Formula; Space group; Case; measured; Functional; Remark; Volume per atom [Å^3/atom]
PbHg2SeTe2; Cm, #8; -; -; DFT-PBEsol; -; 34.8
Hf; Im-3m; -; Hf (P63/mmc): volume 22.35 Å³/atom (diffraction); DFT-r2SCAN; -; 22.2
PtCo3Al4; Im-3m, #229; -; -; DFT-HSE06; doubtful; 12.8
InAl4N2P3; R3m, #160; (0001) biaxial strain, ε = +2%; -; DFT-r2SCAN; -; 17.7
IrCuO4; Cmmm; -; -; DFT-HSE06; -; 10.3
A15 Mo3Pt; -; -; volume 15.50 Å³/atom (diffraction); DFT (LDA); -; 15.0
Rh7Ag; Fm-3m, #225; -; -; DFT-PBEsol; -; 13.9
C3H5N5; P21/c, #14; -; volume 9.01 Å³/atom (298 K, diffraction); PET-OMat-S+D3(BJ) (machine-learned potential); -; 8.9